DFT results

* trigonal MgInZr4N3 [#156]: r2SCAN largest atomic moment 0.05 μB, magnetisation 0.03 T, size of the spin polarisation at Fermi level 35 %
* Cu3Pt/Cu(111) at 150 °C: RPBE lowest exchange energy with the second layer 0.12 eV, CO adsorption energy -1.14 eV
* trigonal Ba3Mg6Bi5Sb [#156]: HSE06 volume 33.8 Å³/atom
* monoclinic Li2SnO3 [C2/c]: r2SCAN formation energy -2.06 eV/atom
* tetragonal LaScPt [#139]: BEEF-vdW density 8.29 g/cm³, states at Fermi level 1.06 per eV per atom
* trigonal Ga2Ti4N3 [#164]: a learned potential, which relaxed it where DFT didn't volume, as a learned potential alone relaxes it 11.84 Å³ per atom, formation energy, as a learned potential alone relaxes it -1.310 eV per atom, energy above rivals, as a learned potential alone relaxes it 58 meV per atom
* Mg-doped GaAs (10^16.6 cm⁻³) grown at 700 °C with an anion share of 0.5: HSE (33% exact exchange) defect energies with PBEsol corrections in mass action (remark: an upper limit) log10 of the compensating charge per cm³ 12
* Ge: germanium with 4 O and 1 Sn added, and 1 Ge removed, structure 73fcb7: r2SCAN energy from the start -0.70 eV
* Nb-doped WS2 (10^20.3 cm⁻³) grown at 1100 °C with an anion share of 0.76: our DFT code (r²SCAN) (remark: an upper limit) log10 of the compensating charge per cm³ 12
* 800 °C-grown GaAs + 10% GaP alloy (anion share 0.9, Hg dopant at 10^18.3 atoms/cm³): VASP (PBEsol with hybrid band edges) log10 of the solubility per cm³ 18.37, supersaturation -0.0302 eV
* La–vacancy pair in polar HfO2 (four-coordinated vacancy site, Δμ(O) = −4.5 eV): our DFT code (r²SCAN, Freysoldt) depth of the first electron 1.88 eV, relaxation energy of the first electron 1.09 eV, correlation energy U 0.472 eV, binding energy 1.36 eV
* orthorhombic Li2Mg2AlP3 [#44], interstitial H atom (H_i): the study of a defect (r²SCAN, against HSE06's band edges) defect's formation energy in mid-gap, under the growth that favours it 1.46 eV, formation energy of interstitial H⁺ at the valence-band top 0.36 eV
* monoclinic Ra2Pt2SiP [#4], (100)-oriented surface: r2SCAN work function 1.66 eV
* orthorhombic Ca19CrS20 [#39]: r2SCAN (remark: the magnetic order is undecided) largest atomic moment 3.58 μB, magnetisation 0.05 T
* Cu2ZrCl6 [C2]: r2SCAN formation energy -1.41 eV/atom
* Si: the Si(001) surface with 1 Cl, 1 P, 1 Si and 2 H added, structure 012ee7: our DFT code (PBEsol) energy from the start -0.35 eV
* tetragonal TmCu2Si2 [#139], (103)-oriented surface: r2SCAN surface energy 1.45 J/m2
* OV (q = 0) with one back Ge in the 3C polytype of SiC: VASP (PBE, k-mesh) zero-phonon line 1.045 eV, radiative lifetime 72.9 ns, Stark dipole along z -1.17 D
* rhombohedral La2TeI2 [#166]: vdW-DF-cx density 5.82 g/cm³, energy above competing phases 11 meV/atom, states at Fermi level 0.54 per eV per atom
* monoclinic SbPO4 [#11]: r2SCAN formation energy -2.02 eV/atom
* trigonal YCuSe2 [#156]: r2SCAN volume 23.1 Å³/atom
* orthorhombic BaAgSeF [#67]: r2SCAN net magnetic moment 0.00 μB/atom
* ThHfN2 [R-3m]: r2SCAN density 12.95 g/cm³, energy above competing phases 22 meV/atom, cohesive energy 7.27 eV/atom, states at Fermi level 0.26 per eV per atom
* tetragonal LaPdPtP2 [#119]: r2SCAN volume 17.8 Å³/atom
* monoclinic LiNiF4 [#12]: r2SCAN formation energy -2.39 eV/atom
* Ir3Ga [I4/mmm], (112) surface: r2SCAN surface energy 1.90 J/m2
* monoclinic K2Zn2O3 [#14]: HSE06 calculated least direct gap 3.15 eV
* cubic YZrRh2 [#221], (110)-oriented surface: r²SCAN+rVV10 surface energy 1.57 J/m2
* Ga4Si [F-43m]: r²SCAN+rVV10 calculated least direct gap 0.73 eV
* rhombohedral Ce2Ir5B2 [#166]: PBE formation energy -0.74 eV/atom
* tetragonal ThCu2P2 [#129]: r2SCAN net magnetic moment 0.00 μB/atom
* CsCl-type RhAl: PBE formation energy -1.08 eV/atom; vs expt.: formation enthalpy = -212.7 kJ/mol (powder, direct synthesis calorimetry)